Calculated properties

Crystal & Symmetry & System & Functional & Remark & net magnetization [Bohr magnetons per atom] & measured \\
\hline
VW$_{3}$S$_{6}$Se$_{2}$ & P3m1 & - & r2SCAN & - & 0.1 & - \\
Pr$_{2}$O$_{2}$Se & P$\bar{3}$m1 & - & HSE06+D3(BJ) & - & 0.8 & - \\
SbMnO$_{3}$ & P6$_{3}$/mmc & - & PBEsol & - & 0.8 & - \\
ReMoTe$_{4}$ & P$\bar{6}$m2 & - & r2SCAN+rVV10 & - & 0.2 & - \\
Co$_{4}$MnO$_{5}$ & P3m1 & - & PBE+U & - & 0.2 & - \\
NiPdCo$_{6}$ & Pm & -4.5% biaxial strain in the (001) plane & PBEsol & - & 1.3 & - \\
monoclinic Cr$_{3}$Se$_{4}$ & C2/m & -2% uniaxial strain along [010] & LDA & - & 1.3 & - \\
MnCu$_{3}$ & Pmmm & - & PBEsol & - & 0.0 & - \\
Ni$_{2}$CoFeB$_{2}$ & Fmm2 & - & LDA & - & 0.6 & - \\
V$_{5}$Na$_{3}$O$_{14}$ & P31m & - & r2SCAN & - & 0.0 & - \\
Ni$_{6}$PtFe & Pmm2 & - & PBEsol & - & 0.9 & - \\
LaCo2As2 & I4/mmm & +1.5% biaxial strain in the (001) plane & PBEsol & - & 0.3 & LaCo2As2 (I4/mmm): net moment = 0.176 μB/atom (with 1.98 Co atoms per formula unit, at 10 K, from the magnetisation in a field, on a polycrystal) \\
ErS & F$\bar{4}$3m & -1.5% biaxial strain in the (001) plane & PBE & - & 1.2 & - \\
Cr$_{3}$Mn$_{3}$O$_{8}$ & R$\bar{3}$m & - & r2SCAN & not the ground state & 1.6 & - \\
MoCoSi & F-43m & - & LDA & - & 0.0 & - \\
SnNiO$_{2}$Cl$_{2}$ & - & 2D sheet, +1.5% uniaxial strain along a shortest lattice vector, other dimensions held & LDA & - & 0.3 & - \\
Bi$_{2}$MnS$_{4}$ & - & 2D sheet & r2SCAN & - & 0.7 & - \\
PtVSe2Te2 & P2/m & - & PBE+D3(BJ) & - & 0.3 & - \\
Ni$_{3}$Co$_{3}$FeHf & P4mm & - & PBEsol & - & 1.0 & - \\
VHf$_{2}$CN$_{2}$ & I4mm & - & PBEsol & not the ground state & 0.1 & - \\
CrAu4 & I4/m & -0.5% uniaxial strain along [100] & PBE & - & 0.8 & - \\
Cd$_{2}$CuMn & P4/mmm & +2.4% biaxial strain in the (001) plane & r2SCAN & - & 1.0 & - \\
wolframite WNiO$_{4}$ & - & -0.75% biaxial strain in the (001) plane & PW91 & - & 0.3 & - \\
Ni2Si & Fm-3m & on the lattice of Pd2Si & PBE & - & 0.0 & - \\
TiTaHf$_{2}$O$_{8}$ & Pmm2 & - & PBEsol & - & 0.1 & - \\
Cr$_{3}$RhCa$_{6}$O$_{12}$ & R$\bar{3}$ & - & r2SCAN & - & 0.1 & - \\
MnHgSSe & R3m & on the lattice of CdMnSSe & LDA & - & 0.9 & - \\
NbVO$_{4}$ & Cmmm & -1.5% uniaxial strain along [100] & PBE & - & 0.3 & - \\
ReSeTe & P$\bar{6}$m2 & - & MS2 & - & 0.1 & - \\
FeZn3Ni3Ge & P4mm & on the lattice of FeCo3Ni3Ge & PBE+rVV10L & - & 0.3 & - \\
YMn6Sn4Ge2 & P6/mmm & - & PBEsol & - & 0.9 & saturation moment per atom = 0.9846 μB (hexagonal, Ge on 2c, single crystal, 1.8 K, DC magnetization) \\
trirutile Cr$_{2}$TeO$_{6}$ & - & +1.5% biaxial strain in the (001) plane & PBE & not the ground state & 0.7 & - \\